Calculated properties

rev-vdW-DF2 run on orthorhombic germanium monosulfide finished: a-axis length = 10.55 Å, unit cell dimension b = 3.669 Å, unit cell dimension c = 4.304 Å, calculated density = 4.175 g/cc, nearest-neighbor distance averaged over all atoms = 2.456 Å, mean spacing of neighbouring layers = 5.274 Å; vs lab value: a = 10.481, b = 3.646, c = 4.299 Å (diffraction, on the paper's own axes), density 4.24 g/cm³ (orthorhombic)
PET-OMat-S+D3(BJ) (machine-learned potential) run on ScSbSeTe₂ (R3m) finished: formation energy from the elements = -0.8 eV per atom
DFT-PBE run on Cs₂GaBSe₆ (P2₁) finished: CBM effective mass = 0.85 m₀
DFT (LDA) run on yttrium scandate (R3c), (11-20) slab, t_film = 8.3 Å finished: CBM depth below vacuum = 2.8 eV
SevenNet-0 (machine-learned potential) run on cuprite cuprous oxide, phosphorus-on-oxygen substitution, substituted fraction x = 1/8 finished: substitution energy = 1.9 eV
SCAN run on HfPtS₂Se₂ (Pm), neutral sulfur vacancy defect (next to 1 Hf and 2 Pt), vs. pure elements, 24 atoms/cell (remark: doubtful: it includes the strain energy of another functional's geometry) finished: energy of formation = 1.9 eV
MACE-MPA-0 (machine-learned potential) run on ordered Zr₀.₅Ti₀.₅Se₂ (P2/m), 2D sheet, 1-layer-thick film (remark: doubtful: it includes the strain energy of another functional's geometry) finished: formation energy from the elements = -1.2 eV per atom
WC run on fcc cobalt, (1 1 1) slab, t_film = 6.0 Å finished: net magnetization = 1.7 μ_B/atom
MACE-MPA-0+D3(BJ) (machine-learned potential) run on Bi₂Sb₂STe₅ (Pm) finished: lowest zone-centre optic mode frequency (negative when imaginary) = 42.10 cm⁻¹
DFT-PBEsol run on Ta₃Ti₂C₅ (C2/m), niobium-on-tantalum substitution (site 1 of 2), 16.7% Nb substitution finished: electronic DOS in a window of about ±0.4 eV centered on the Fermi energy = 0.300 states/eV per atom
PW91 run on In (Im-3m), (110) surface, 15.7 Å film (remark: doubtful: it includes the strain energy of another functional's geometry) finished: surface energy γ = 0.2 J m-2; vs lab value: In (phase not stated): mean surface energy 0.674 J/m² (high temperature, printed temperature unit doubtful)
DFT-PBE run on CsInI₂ (P-3m1), (10-10) slab, t_film = 4.5 Å finished: CBM depth below vacuum = 2.8 eV
DFT-r2SCAN run on CaBAs (C2/m), (0 1 0) slab, t_film = 7.1 Å (remark: doubtful: the cells may differ in a second way, such as a distortion that only some of them made, so their differences needn't come from the stated change) finished: surface energy γ = -1.0 J m-2
DFT-PBEsol run on CdHgZnSe₃ (P3m1), (11-20) slab, t_film = 6.4 Å finished: CBM depth below vacuum = 4.4 eV
r²SCAN+D3(BJ)-ATM run on YPtGa₃ (I-4m2), neutral gallium vacancy defect (4-fold site), 25-atom host supercell finished: electronic DOS in a window of about ±0.4 eV centered on the Fermi energy = 0.435 states/eV per atom
HSE06@PBE run on ordered Hg₀.₅Zn₀.₅S (R3m), (11-20) slab, t_film = 4.0 Å finished: ionization potential (IP) = 6.7 eV
PBEsol+U run on TiRuO₄ (Cmmm), (1 0 0) slab, t_film = 9.7 Å finished: vacuum work function = 5.8 eV
BLYP run on chalcopyrite-type zinc germanium phosphide finished: computed widest band gap in the vicinity of the Fermi level = 1.348 eV, computed E_gap (HOMO-LUMO) = 1.348 eV; vs lab value: band gap 2.2 eV (chalcopyrite, 0 K, direct)
DFT-r2SCAN run on spinel cobalt chromite, neutral cobalt vacancy defect, 28-atom host supercell finished: total spin moment ms of the cell = 13 μB, maximum atom-resolved spin moment = 2.756 μB
PET-OMAD-S+D3(BJ) (machine-learned potential) run on c-boron phosphide finished: formation energy from the elements = -0.5 eV per atom; vs lab value: formation enthalpy -27.6 kcal/mol (cubic, 298 K)
DFT-PBEsol run on vacancy-ordered double perovskite cesium tellurium iodide, antimony-on-tellurium substitution, substituted fraction x = 1/4 finished: substitution energy = -0.2 eV
SCAN run on AlBN₂ (Pmc2₁) (remark: doubtful: it includes the strain energy of another functional's geometry) finished: formation energy from the elements = -1.3 eV per atom
HSE06+D3(BJ)-ATM run on YScSiO₅ (C2), neutral oxygen vacancy defect (site 2 of 10), 32-atom host supercell finished: computed widest band gap in the vicinity of the Fermi level = 4.100 eV, computed E_gap (HOMO-LUMO) = 2.174 eV
DFT-PBEsol run on Mg₃Sc (Pm-3m), lithium-on-magnesium substitution, substituted fraction x = 1/24 finished: electronic DOS in a window of about ±0.4 eV centered on the Fermi energy = 0.876 states/eV per atom